Formula & Symmetry & System & Method & Remark & Result & experiment \\
\hline
ordered Si$_{0.5}$Ge$_{0.5}$(11$\bar{2}$0) surface & #164 & slab thickness 9.9 Å, H-passivated & DFT (PBEsol) & - & valence band maximum below the vacuum level 4.55 eV & - \\
AsCoLi & #129 & neutral vacant cobalt site (VCo), supercell size: 24 atoms & DFT (PBEsol) & - & average outward relaxation of the first-neighbor shell around the defect -0.056 angstrom; maximum host-atom displacement 0.180 angstrom & - \\
ordered CdTe$_{0.5}$Se$_{0.5}$ & #115 & - & DFT (PBE) & doubtful: it includes the strain energy of another functional's geometry & ΔH$_{mix}$ relative to CdTe (F$\bar{4}$3m) and CdSe (F$\bar{4}$3m) 14.01 meV per atom & - \\
Ta2Nb3N5 & C2 & (100) surface, 10.3 Å film & DFT (PBE) & - & γ$_{surf}$ 3.01 J m⁻² & - \\
Pd$_3$Ti$_2$(001) surface & #63 & 4.6 Å slab & rev-vdW-DF2 & doubtful: it includes the strain energy of another functional's geometry & γ$_{surf}$ 1.80 J m⁻² & - \\
InGa5Se4S2 & - & sheet & DFT (LDA) & doubtful & electron affinity (EA) 3.92 eV & - \\
O$_2$Ru(110) surface & #205 & 6.8 Å slab & SevenNet-0 (machine-learned potential) & - & γ$_{surf}$ 1.48 J m⁻² & - \\
HfSn3S8 & Cm & neutral S vacancy (site 1 of 8), 24-atom cell, from the pure elements & optB86b-vdW & doubtful: it includes the strain energy of another functional's geometry & E$_{form}$ 1.71 eV & - \\
Cd$_4$CsP$_3$(11$\bar{2}$0) surface & #166 & 6.5 Å slab & r2SCAN+D3(BJ)-ATM & - & γ$_{surf}$ 0.60 J m⁻² & - \\
AgCsF$_3$ & #140 & neutral vacant silver site (VAg), 30 atoms per supercell, pure elements as reference & DFT (PBEsol) & - & E$_{form}$ 1.38 eV & - \\
Cd$_3$S$_4$Se$_2$Zn$_3$ & #156 & aluminum dopant on a cadmium site (AlCd) (site 2 of 3), 1 of 9 replaced & DFT (PBEsol) & doubtful & net magnetic moment of the simulation cell (spin only) 0.301 Bohr magnetons; maximum local spin moment 0.009 Bohr magnetons & - \\
CaCuP & P63/mmc & - & DFT (r2SCAN) & - & lattice constant a 4.014 angstrom; unit cell dimension c 7.901 angstrom; density 4.054 g/cc; mean nearest-neighbor separation 2.560 angstrom; shortest interatomic distance 2.318 angstrom & a = 4.055 Å (X-ray diffraction) \\
AsSi & - & 2D sheet & hybrid DFT (HSE06) & - & theoretical VBM–CBM gap 2.27 eV & - \\
NiTe$_2$ & #205 & neutral vacant tellurium site (VTe), tellurium-rich, 24 atoms/cell & DFT (r2SCAN) & doubtful: it includes the strain energy of another functional's geometry & E$_{form}$ 1.30 eV & - \\
C$_2$Hf$_3$N$_2$Ti & #99 & selenium dopant on a nitrogen site (SeN) (next to 2 Hf and 4 Ti), 1 of 8 replaced & PBE+rVV10L & - & D(E) averaged from about 0.4 eV below to about 0.4 eV above E$_F$ 0.212 states/eV per atom & - \\
In$_2$Ru & #70 & neutral vacant indium site (VIn), supercell size: 24 atoms & DFT (r2SCAN) & - & D(E) averaged from about 0.4 eV below to about 0.4 eV above E$_F$ 0.710 states/eV per atom & - \\
HfSSe & #12 & - & PET-OMat-S+D3(BJ) (machine-learned potential) & - & enthalpy of formation -1.52 eV/atom & - \\
ordered In$_{0.5}$Ga$_{0.5}$N & #115 & - & GFN1-xTB (tight binding) & - & G$_{VRH}$ 39.79 GPa; E$_{Hill}$ 103.6 GPa; ΔH$_{mix}$ relative to InN (F$\bar{4}$3m) and GaN (F$\bar{4}$3m) -63.44 meV per atom; Poisson's ratio (Hill) 0.303; polycrystalline P-wave velocity 4.860 km/s; transverse acoustic velocity v$_T$ in polycrystalline form 2.586 km/s & - \\
ordered In$_{0.5}$Ga$_{0.5}$Se & #160 & zinc dopant on a gallium site (ZnGa), 1 of 7 replaced & optB88-vdW & - & theoretical occupied-unoccupied gap 0.000 eV & - \\
As$_4$Ca$_3$In$_2$(001) surface & #58 & 8.7 Å slab & HSE06@PBE & - & theoretical VBM–CBM gap 0.92 eV & - \\
TaNb2N3 & R32 & (10-10) surface, 8.9 Å film & DFT (PBE) & - & vacuum work function 4.17 eV & - \\
CoFePd$_2$(110) surface & #47 & 6.6 Å slab & DFT (PBE) & - & net spin moment 1.44 μB per atom & - \\
zircon-type LaO$_4$V(100) surface & - & 7.5 Å slab & DFT (PBE) & - & γ$_{surf}$ 0.40 J m⁻² & - \\
Br$_3$CsV(11$\bar{2}$0) surface & #194 & 7.5 Å slab & DFT (PBEsol) & not the ground state & γ$_{surf}$ 0.14 J m⁻² & - \\
ordered Sn$_{0.5}$Si$_{0.5}$C(110) surface & #122 & 5.0 Å slab & DFT (PBE) & - & mean nearest-neighbor separation 1.857 angstrom; geometric slab thickness excluding atomic radii 3.952 angstrom; shortest interatomic distance 1.580 angstrom & - \\
NiPdSi$_2$(001) surface & #11 & 17.5 Å slab & DFT (PBEsol) & - & mean nearest-neighbor separation 2.313 angstrom; geometric slab thickness excluding atomic radii 16.33 angstrom; shortest interatomic distance 2.267 angstrom & - \\
MgS & P63mc & In substituting for Mg (site 1 of 2), 1 in 16 & MACE-MPA-0 (machine-learned potential) & - & substitutional energy 2.13 eV & - \\
BCTi$_2$(100) surface & #11 & 13.1 Å slab & DFT (PBE) & - & vacuum work function 3.12 eV & - \\
MgZn & Pmmn & (100) surface, 7.8 Å film & DFT (PBE) & - & vacuum work function 3.50 eV & - \\
Ge$_2$O$_8$SnW & #35 & - & DFT (PBE) & - & D(E) averaged from about 0.4 eV below to about 0.4 eV above E$_F$ 0.230 states/eV per atom & - \\
ordered InCl$_{0.5}$Br$_{0.5}$ & #38 & 2D sheet, 1L nanosheet & rev-vdW-DF2 & doubtful & valence band maximum below the vacuum level 5.12 eV & - \\
AlNi(10$\bar{1}$0) surface & #166 & 5.5 Å slab & DFT (r2SCAN) & doubtful: it includes the strain energy of another functional's geometry & γ$_{surf}$ 1.83 J m⁻² & - \\